{"formula": "GePb₆Sn", "sg": "#38", "xc": "PBE", "remark": "doubtful", "average DOS within approximately ±0.2 eV of the Fermi level [states/eV per atom]": 0.480}
{"formula": "zinc-blende gallium nitride", "case": "(001) biaxial strain, ε = +1.2%", "xc": "CHGNet 0.3.0 (machine-learned potential)", "volume [Å³/atom]": 11.7, "measured": "unstrained GaN (P63mc): volume 11.52 Å³/atom (diffraction)"}
{"formula": "Sc5In2N7", "sg": "I4/mmm", "case": "+2% biaxial strain in the (110) plane", "xc": "MACE-MPA-0 (machine-learned potential)", "volume [Å³/atom]": 12.3}
{"formula": "AlInN₃Sc", "sg": "#156", "case": "same cell size and shape as ScGaAlN₃", "xc": "PBE0", "calculated band-gap energy [eV]": 3.71}
{"formula": "Si₄Ti₃Zr", "sg": "#6", "xc": "PET-OMAD-S (machine-learned potential)", "remark": "without LO-TO splitting", "top zone-centre optical mode [cm-1]": 444}
{"formula": "Ag6GeCrS8", "sg": "Pm", "case": "-1% biaxial strain in the (010) plane", "xc": "HSE06", "calculated band-gap energy [eV]": 0.71}
{"formula": "Sc2InN3", "sg": "Immm", "xc": "PET-MAD-S 1.6 (machine-learned potential)", "remark": "without LO-TO splitting", "top zone-centre optical mode [cm-1]": 557}
{"formula": "CaHfO₆SrZr", "sg": "#216", "case": "pressure: 12 GPa", "xc": "r2SCAN", "lattice constant a [Å]": 8.056, "density [g/cm3]": 6.268, "average nearest-neighbor distance [Å]": 2.175, "minimum distance from Hf to its nearest neighbors [Å]": 2.004, "maximum distance from Hf to its first-shell neighbors [Å]": 2.004, "relative volume variation [%]": -5.876}
{"formula": "rock-salt lithium chloride", "xc": "B3LYP+D3(BJ)", "calculated band-gap energy [eV]": 8.41, "measured": "optical gap 8.6 eV (lowest absorption peak)"}
{"formula": "beta-lithium aluminide", "case": "pressure: 5 GPa", "xc": "r2SCAN", "calculated band-gap energy [eV]": 0.00, "measured": "LiAl (NaTl type, Fd-3m) at ambient pressure: band gap 0 eV (metallic, no gap)"}
{"formula": "B₄C₄ScSr", "sg": "#83", "case": "[110] axis strained uniaxially by -1%", "xc": "PBE", "average DOS within approximately ±0.2 eV of the Fermi level [states/eV per atom]": 0.114}
{"formula": "HfS₄Ti", "sg": "#65", "xc": "PBE", "remark": "without LO-TO splitting", "top zone-centre optical mode [cm-1]": 397}
{"formula": "HfS₄Zr", "case": "nanosheet", "xc": "LDA", "ionization potential (IP) [eV]": 6.48}
{"formula": "Cu4BN2Cl", "sg": "P4/mmm", "xc": "PET-MAD-S 1.6 (machine-learned potential)", "lowest zone-centre optic mode frequency (negative when imaginary) [cm-1]": 32.54}
{"formula": "Hg₂MgS₃", "sg": "#31", "xc": "PBEsol", "remark": "doubtful: the gap is so narrow that the bands may be inverted", "electron effective mass m* [m₀]": 0.07}
{"formula": "AlO₆Y₃", "sg": "#8", "case": "(001) biaxial strain, ε = -2.4%", "xc": "PBE", "electron effective mass m* [m₀]": 0.47}